DFT results

* trigonal WTiSSe₃ (P3m1): PBEsol (remark: doubtful: it includes the strain energy of another functional's geometry) enthalpy of formation -0.8 eV per atom
* MgZr4O8 (R-3m): PBEsol enthalpy of formation -3.0 eV per atom
* HfGeSi (F222): PBEsol enthalpy of formation -0.6 eV per atom
* monoclinic HfPtSe₄ (P2/m): rSCAN (remark: doubtful: it includes the strain energy of another functional's geometry) enthalpy of formation -0.9 eV per atom
* HfWTe8 (P422): revTPSS (remark: doubtful: it includes the strain energy of another functional's geometry) enthalpy of formation -0.3 eV per atom
* rhombohedral TaZrCN (R3m): PET-OMAD-S (machine-learned potential) enthalpy of formation -1.3 eV per atom
* tetragonal YTaO₄ (P4̄m2): PW91 enthalpy of formation -3.2 eV per atom; vs experiment: YTaO4 (M' monoclinic, P2/c): formation enthalpy -2067 kJ/mol (powder, 298 K, oxide melt solution calorimetry with literature oxide enthalpies)
* Pb3Ge2Se5 (R-3m): PBEsol enthalpy of formation -0.4 eV per atom
* orthorhombic Mo₃TiSe₈ (Pmm2): PBE+D3(BJ) enthalpy of formation -0.7 eV per atom
* paraelectric LiNbO₃ (R3̄c): r2SCAN+D3(BJ) enthalpy of formation -2.8 eV per atom; vs experiment: LiNbO3 (R3c): formation enthalpy -1338 kJ/mol, or -2.774 eV/atom
* cubic SnS₂ (Fd3̄m): r2SCAN+D3(BJ) (remark: doubtful: it includes the strain energy of another functional's geometry) enthalpy of formation -0.6 eV per atom; vs experiment: SnS2 (trigonal, P-3m1): formation enthalpy -168 kJ/mol, or -0.58 eV/atom
* trigonal Ga₃AlAs₂Sb₂ (P3m1): PBE enthalpy of formation -0.2 eV per atom